ordered Cd0.5Zn0.5Te (P-4m2) (-0.8% [001] uniaxial strain) was studied in DFT (PBEsol), where its computed smallest direct gap equals 0.876 eV.

Within DFT (PBEsol), phenacite-type Ge3N4 (+2% biaxial strain parallel to (0001), zero out-of-plane strain) is found to have a computed smallest direct gap of 1.172 eV.

MgSnO2 (P21/m) (+0.5% uniaxial strain along [010]) was studied in r2SCAN0, where its computed smallest direct gap equals 4.077 eV.

Within GW (G0W0@PBE), beta-GaSe (P63/mmc) is found to have a computed smallest direct gap of 1.793 eV. When GaSe (P63/mmc) is measured, the smallest direct gap is 1.97 eV (powder, diffuse reflectance).

HfZrSnO6 (P3m1) (pressurized to 15 GPa) was studied in WC, where its computed smallest direct gap equals 3.147 eV.

Within PBEsol+D3, ordered In0.5Ga0.5Se (R3m) is found to have a computed smallest direct gap of 0.305 eV.

Within HSE06 hybrid DFT, Sc2InN3 (Immm) (+2.4% biaxial strain parallel to (001), zero out-of-plane strain) is found to have a computed smallest direct gap of 2.964 eV.

Within PW91, LaYSc2O6 (P4/mmm) is found to have a computed smallest direct gap of 2.608 eV.